Simulation summary

Task: estimate the B3LYP result for CoFe2O4 in Imma.
Answer: volume 10.7 A^3/atom

Task: estimate the G0W0 from PBE result for ZnB12O14(OH)10 in P21/c (on the r2SCAN+rVV10 structure).
Answer: calculated minimum direct band gap 9.25 eV

Task: estimate the LAK result for η-carbide-type Ti4Ni2O.
Answer: lattice constant a 11.431 angstrom
In experiments on Ti4Ni2O (Fd-3m), a = 11.3 Å (E9_3).

Task: estimate the HSE06, corrected for spin-orbit coupling result for Fe2VSn in Fm-3m.
Answer: formation energy from the elements 0.06 eV atom⁻¹

Task: estimate the LAK result for CuCd(SeO3)2 in P21/c.
Answer: formation energy from the elements -1.06 eV atom⁻¹

Task: estimate the OFR2 result for Ti2GaN in P63/mmc.
Answer: formation energy from the elements -1.32 eV atom⁻¹

Q: What does DFT-LDA give for Na2CdGe2Se6 in Cc?
A: The lattice constant a is 7.381 angstrom, the cell length b is 13.070 angstrom, the lattice parameter c is 11.887 angstrom and the beta is 98.49 °.

Task: estimate the BLYP result for B19 MoPt.
Answer: lattice constant a 4.564 angstrom, cell length b 2.798 angstrom and lattice parameter c 5.056 angstrom
As measured, it has a = 4.475, b = 2.729, c = 4.914 Å (on the paper's own axes).

Task: estimate the GGA-PBE result for Cs2In2(Te4O10)(TeO3)2 in P-1.
Answer: volume 19.4 A^3/atom
As measured, it has a volume of 17.95 Å³/atom (298 K, diffraction).

Q: What does HSE06+D3 give for LuNi in Pnma?
A: The formation energy from the elements is -0.47 eV atom⁻¹.
As measured, it has a formation enthalpy of -95 kJ/mol (give or take 0.023, by high-temperature direct synthesis calorimetry).

Q: What does RPBE give for CdCl2-type NiI2?
A: The formation energy from the elements is -0.12 eV atom⁻¹.
When it is measured, the formation enthalpy is -22.4 kcal/mol (298 K).

Q: What does AM05 give for orthorhombic K3SbS4?
A: The volume is 30.0 A^3/atom.
Experiment gives it a volume of 29.12 Å³/atom (diffraction).

Task: estimate the LAK result for ErCl3 in C2/m.
Answer: volume 29.9 A^3/atom

Task: estimate the PBE0 result for ceria (CeO2) in Fm-3m.
Answer: lattice constant a 5.396 angstrom
In the lab, CeO2 (Fm-3m) shows a = 5.41 Å (fluorite, X-ray diffraction).

Task: estimate the BLYP result for half-Heusler HfCoSb in F-43m.
Answer: formation energy from the elements -0.60 eV atom⁻¹

Q: What does HSE06+D3 give for hexagonal WC?
A: The incompressibility is 449 GPa.
Experimentally, it has a bulk modulus of 384 GPa (multi-anvil XRD equation of state).

Task: estimate the optB88-vdW result for dwornikite (NiSO4·H2O).
Answer: G (polycrystalline average) 32.8 GPa, polycrystalline Young's modulus E 85.1 GPa, isotropic Poisson's ratio 0.298, elastic stiffness constant C11 169 GPa, elastic stiffness constant C12 70.3 GPa and elastic stiffness constant C13 43.4 GPa

Task: estimate the DFT-LDA result for SrZrO3 in Pnma.
Answer: formation energy from the elements -3.66 eV atom⁻¹
When SrZrO3 (Pnma) is measured, the formation enthalpy is -1768 kJ/mol, or -3.664 eV/atom (orthorhombic perovskite, powder, 298.15 K, emf third-law analysis combined with binary oxide data).

Task: estimate the MS2 result for CuNb3O8 in P21/c.
Answer: formation energy from the elements -2.38 eV atom⁻¹

Task: estimate the GGA-PBE result for half-Heusler YPtSb.
Answer: calculated bandgap energy 0.09 eV
When YPtSb (F-43m) is measured, the band gap is 0.16 eV (high-temperature resistivity).

Task: estimate the r2SCAN+D3 result for AgGaTe2 in I-42d (remark: without LO-TO splitting).
Answer: highest phonon wavenumber at q = 0 (without LO–TO splitting) 206 cm-1

Task: estimate the r2SCAN meta-GGA result for NbI5 in P-1.
Answer: atomization energy per atom 2.66 eV atom⁻¹

Task: estimate the PBE0 result for MoOCl2 in C2/m.
Answer: formation energy from the elements -1.35 eV atom⁻¹
Experiment gives MoOCl2 (C2/m) a formation enthalpy of -126 kcal/mol (298 K).

Q: What does BLYP give for karrooite (MgTi2O5) in Cmcm?
A: The elastic stiffness constant C33 is 229 GPa, the elastic stiffness constant C44 is 67.2 GPa and the elastic stiffness constant C66 is 53.3 GPa.